Crystal & Symmetry & System & Method & Remark & Result & lab value \\
\hline
brookite titanium(IV) oxide & Pbca & +6.75% shear strain between [100] and [001] & GFN1-xTB (tight binding) & without LO-TO splitting & maximum zone-center phonon frequency (no LO-TO splitting) 749 cm^-1 & unstrained TiO2 (rutile, P42/mnm): highest zone-centre phonon = 826 cm⁻¹ (B2g, highest Raman-active mode) \\
Ba2PSbO6 & Fm-3m & - & LDA & - & m_h* (harmonic average over directions) 0.907 mₑ & - \\
Li2ScTlS2Se2 & P1 & - & PET-OMat-S (machine-learned potential) & - & volume per atom 25.6 Å³/atom & - \\
Cd2ZnSSe2 & Imm2 & - & PBEsol & doubtful & ε_∞ (isotropic average) 7.419; directionally averaged long-wavelength refractive index 2.724 & - \\
La2AgC & R-3m & - & HISS & - & calculated band gap 0.00 eV & - \\
CsAgO2 & Pmmm & - & PBEsol & - & calculated smallest direct gap 1.028 eV & - \\
Mg2AlIn3O8 & R-3m & on the lattice of Mg2AlGa3O8 & PBEsol & - & lowest optical phonon frequency at Γ (imaginary shown as negative) 63.27 cm^-1; ε_∞ (isotropic average) 3.668; directionally averaged long-wavelength refractive index 1.915; birefringence n_∥ − n_⊥ relative to the optic axis 0.001 & - \\
PbSnO3 (lead metastannate) & R3m & - & PBEsol & - & calculated smallest direct gap 2.212 eV & PbSnO3 (Fd-3m): band gap = 2.8 eV (powder, UV-vis diffuse reflectance) \\